Calculated properties

## ordered In₀.₂₅Al₀.₇₅P₀.₅As₀.₅ (No. 160), -1% (0001) biaxial strain
r2SCAN results
volume: 22.6 Å³ per atom

## HfTaNbC₃ (No. 156), -1.2% (112̄0) biaxial strain
PBEsol results
volume: 11.2 Å³ per atom

## Ti₃ZnC₂ (No. 194)
WC results
volume: 12.3 Å³ per atom

## TiTaCu₄ (No. 71)
r2SCAN results
volume: 13.2 Å³ per atom

## AtCl₃ (No. 36)
HSE06+D3 results
remark: doubtful: it relaxed to a cell whose proportions differ from the given one's by over 8%
volume: 34.3 Å³ per atom

## IrCo₂GeSi₂ (No. 99)
HSE06 results
volume: 11.7 Å³ per atom

## Li₂CaSiS₄ (No. 121)
PET-MAD-S 1.6 (machine-learned potential) results
volume: 19.3 Å³ per atom

## Zn₂SiO₄ phase III, -1% (010) biaxial strain
PET-OMat-S (machine-learned potential) results
volume: 12.8 Å³ per atom
experiment: unstrained Zn2SiO4 (R-3): volume = 12.52 Å³/atom (diffraction)